GW (G0W0 from r²SCAN) run on tetragonal Cu2CaSiS4 in I-42m, +1.6% uniaxial deformation along [100] finished: calculated direct gap E_g,dir = 2.809 eV
PET-OMat-S (machine-learned potential) run on monoclinic Ag2NaKC4N4 in P2/m finished: lowest ω_opt(Γ) (< 0 if imaginary) = 27.55 cm-1
HSE06 run on rhombohedral AlGa3As4 in R3m finished: calculated band gap = 1.6 eV; vs measured: Ga0.75Al0.25As (alloy, F-43m): band gap = 1.81 eV (film, 300 K, direct, reflectivity)
HSE06 run on Ag2ZnSiS4 in I-4 (remark: without LO-TO splitting) finished: highest phonon wavenumber at q = 0 (without LO–TO splitting) = 504 cm-1
MACE-MPA-0 (machine-learned potential) run on monoclinic Mo5Sc in C2/m finished: Hill-averaged shear modulus G_H = 90.88 GPa, VRH Young's modulus = 243.6 GPa, Poisson's ratio (Voigt–Reuss–Hill average) = 0.340, longitudinal acoustic velocity (polycrystalline average) = 6.502 km s⁻¹, polycrystalline transverse sound velocity = 3.201 km s⁻¹, θ_D from the mean sound velocity = 421.4 K
r²SCAN+SOC run on rhombohedral PbMgF6 in R-3 finished: calculated direct gap E_g,dir = 4.105 eV
SCAN+rVV10 run on cubic Ga4NbZr in F-43m finished: enthalpy of formation = -0.4 eV/atom
HLE16 run on rhombohedral CdB2GeO6 in R-3 finished: direction-averaged optical dielectric constant = 3.059, n_∞ (orientational average) = 1.749, signed birefringence (n_ε − n_ω) = -0.140
SOGGA run on cubic InMg7 in Fm-3m finished: lowest ω_opt(Γ) (< 0 if imaginary) = 90.27 cm-1
PBEsol run on orthorhombic Ir2VTaO8 in Immm, (001) biaxial strain, ε_∥ = +1%, ε_⊥ = 0 finished: magnetization M = 0.1 μ_B/atom
r2SCAN run on CrW2 in C2/m, on the lattice of VW2 (remark: without LO-TO splitting) finished: highest phonon wavenumber at q = 0 (without LO–TO splitting) = 278 cm-1
HSE06 run on trigonal Mg6SrBa2N6 in P-31m (remark: doubtful: it includes the strain energy of another functional's geometry) finished: alloy formation enthalpy from the P-3m1 parent compounds SrMg2N2 and BaMg2N2 = 9.484 meV atom⁻¹
r²SCAN+D3(BJ)-ATM run on rhombohedral Cu4KP3 in R-3m finished: enthalpy of formation = -0.2 eV/atom
mBEEF run on cubic AlNiFeTa in F-43m, in the TaFeIrAl lattice finished: magnetization M = 0.5 μ_B/atom
PBEsol run on Ti3Co2Cu3 in P-62m finished: density of states N(E) averaged over approximately E_F ± 0.2 eV = 0.657 states/eV per atom, Hill-averaged shear modulus G_H = 69.30 GPa, VRH Young's modulus = 182.1 GPa, elastic stiffness constant C11 = 267.9 GPa, elastic stiffness constant C12 = 114.8 GPa, elastic stiffness constant C13 = 119.9 GPa
PBEsol run on tetragonal NiNb2 in I4/mcm finished: density of states N(E) averaged over approximately E_F ± 0.2 eV = 1.178 states/eV per atom, Hill-averaged shear modulus G_H = 65.42 GPa, VRH Young's modulus = 177.6 GPa, elastic stiffness constant C11 = 297.5 GPa, elastic stiffness constant C12 = 180.9 GPa, elastic stiffness constant C13 = 145.9 GPa
HSEsol run on orthorhombic Te in Cmmm finished: calculated band gap = 0.0 eV; vs measured: Te (P3221): band gap = 0.33 eV
r2SCAN run on rhombohedral TlAsF6 in R-3m finished: calculated band gap = 5.4 eV
PBEsol run on orthorhombic CaSr3Te4 in Cmmm finished: enthalpy of formation = -1.7 eV/atom
optB88-vdW run on ZrRhBi in F-43m, +1% biaxial strain in the (001) plane finished: strain-induced change in total energy = 2.706 meV atom⁻¹, mean in-plane normal stress in the tension-positive convention = 1.957 GPa
DD-r²SCANH run on cubic CTe2 in Pa-3 finished: calculated band gap = 2.7 eV
PET-OMat-S (machine-learned potential) run on trigonal Sn2PtAuPd in P3m1 finished: Hill-averaged shear modulus G_H = 12.81 GPa, VRH Young's modulus = 36.97 GPa, elastic stiffness constant C11 = 136.1 GPa, elastic stiffness constant C12 = 103.5 GPa, elastic stiffness constant C13 = 81.50 GPa, elastic stiffness constant C33 = 175.9 GPa
MEAM (force field) run on PdAl in P213, +1% biaxial strain in the (001) plane finished: volume per atom = 14 A^3/atom
MACE-MPA-0 (machine-learned potential) run on tetragonal BiLuYO2 in I4mm (remark: without LO-TO splitting) finished: highest phonon wavenumber at q = 0 (without LO–TO splitting) = 510 cm-1